At the DFT (PBEsol) level, tetragonal sodium metaniobate (#127) shows a volume of 11.9 Å³ per atom. In experiments on NaNbO3 (Pbcm), the volume is 11.88 Å³/atom (diffraction). According to DFT (PBE), ordered Ga₀.₅Sc₀.₅N (#156) has a lowest optical phonon at the zone centre (negative if imaginary) of 143.6 cm⁻¹. At the DFT-LDA level, SnSiGeO₆ (#3) (remark: doubtful) shows a hole mass (harmonic mean over directions) of 2.562 m_e. At the DFT (PBEsol) level, CdNi₃O₄ (#12) (strained +1.5% in shear between [100] and [001]) shows a mean distance to the nearest neighbour of 2.083 Å, a shortest distance from Ni to its first shell of neighbours of 2.017 Å and a longest distance from Ni to its first shell of neighbours of 2.149 Å. At the DFT (PBEsol) level, NaLaZr₂O₆ (#121) (remark: doubtful: it includes the strain energy of another functional's geometry) shows a formation energy of -3.30 eV per atom. At the PET-OMat-S (machine-learned potential) level, RuCuNb₂ (#123) (remark: without LO-TO splitting) shows a highest zone-center phonon of 220 cm⁻¹. According to DFT-LDA, HfZrNb₂Se₈ (#25) (at 7.5 gigapascals) has a volume of 20.3 Å³ per atom. According to DFT (PBE), WMo₃Se₂Te₆ (#44) (strained +0.75% in shear between [001] and [100]) has an electron effective mass of 0.78 electron masses. According to r2SCAN meta-GGA, rock-salt zinc monosulfide (#225) has a calculated smallest direct gap of 2.916 eV. Measurements on ZnS (β, F-43m) find a band gap of 3.6 eV (0 K). At the PBE+D3(BJ) level, NbSSe (#160) (ε_biax = -1.6% in the (0001) plane) shows a density of states within about 0.2 eV of the Fermi level of 0.850 states/eV per atom, a mean Fermi velocity of 2.402 10⁵ m/s, an energy relative to the unstrained cell of 7.479 meV/atom and a mean in-plane stress, positive in tension of -3.749 GPa. At the r2SCAN meta-GGA level, W₄Mo₃N₇ (#187) (ε_biax = -1.2% in the (11-20) plane) shows a density of states within about 0.4 eV of the Fermi level of 0.529 states/eV per atom, an energy relative to the unstrained cell of 7.380 meV/atom and a mean in-plane stress, positive in tension of -9.730 GPa. At the DFT (PBEsol) level, MgPb3Zn2Te6 (P3m1) shows a hole mass (harmonic mean over directions) of 0.781 m_e. At the rev-vdW-DF2 level, TaMoSe4 (P-6m2) shows a volume of 21.3 Å³ per atom. According to PBE0, tetragonal PbTiO3 (P4mm) has a calculated band gap of 3.60 eV. At the DFT (PBE) level, Ru4Ge3Si (R3) (remark: without LO-TO splitting) shows a highest zone-center phonon of 400 cm⁻¹. At the PET-OMat-S+D3(BJ) (machine-learned potential) level, SrH₄O₃ (#26) (ε_biax = -0.8% in the (100) plane) shows an energy relative to the unstrained cell of 0.299 meV/atom and a mean in-plane stress, positive in tension of -0.608 GPa. According to SevenNet-l3i5 (machine-learned potential), MnPt2Ni9 (P-3m1) has a formation energy of -0.06 eV per atom. According to HSEsol, ScCu3Se3 (R-3) (at 15 GPa) has a calculated smallest direct gap of 1.752 eV. At the DFT (PBE) level, Sc4IrCuAl2 (R-3m) shows a volume of 18.2 Å³ per atom. At the r2SCAN meta-GGA level, AlV2O4 (Fd-3m) (started as Imma) (remark: not the ground state) shows a volume of 10.2 Å³ per atom. In the lab, AlV2O4 (Fd-3m) shows a volume of 9.82 Å³/atom (diffraction). At the WC level, RbNaBi₂F₈ (#10) (remark: doubtful) shows a hole mass (harmonic mean over directions) of 2.485 m_e. According to PBE+U, Rb₅KCo₂O₅ (#8) has a formation energy of -1.37 eV per atom. According to DFT (PBEsol), a two-dimensional crystal of diarsenic tritelluride (+1.5% uniaxial strain along the shortest lattice vector, other dimensions fixed) (remark: without LO-TO splitting) has a highest zone-center phonon of 208 cm⁻¹. According to SevenNet-0 (machine-learned potential), Sn₂ZrTiO₆ (#99) has a formation energy of -2.38 eV per atom. At the DFT (PBEsol) level, CsAgO (I4/mmm) (+2% biaxial strain in the (001) plane) shows a calculated band gap of 1.29 eV. According to PET-OMat-S (machine-learned potential), Ti₃C₂Si (#194) has a volume of 12.1 Å³ per atom. As measured, it has a volume of 11.89 Å³/atom (diffraction). According to PET-OMat-S (machine-learned potential), Sc₄IrPtGa₂ (#166) (ε_biax = -1.6% in the (0001) plane) has a volume of 17.9 Å³ per atom. According to r2SCAN meta-GGA, MgZnGe₂O₆ (#8) has an electron effective mass of 0.32 electron masses. At the PW91 level, TiWSi4 (Amm2) shows a density of states within about 0.2 eV of the Fermi level of 0.557 states/eV per atom. According to r2SCAN meta-GGA, MoReS₂Se₂ (#156) has a density of states within about 0.4 eV of the Fermi level of 0.365 states/eV per atom, a spin polarisation near the Fermi level of 41.71 % and a largest spin moment on one atom of 0.650 μB. According to DFT-LDA, SrCu₂O₃ (#65) (at 3 gigapascals) has a volume of 12.2 Å³ per atom. According to HSE06 hybrid DFT, ordered Sc₀.₅Al₀.₅N (#187) has a calculated smallest direct gap of 2.925 eV.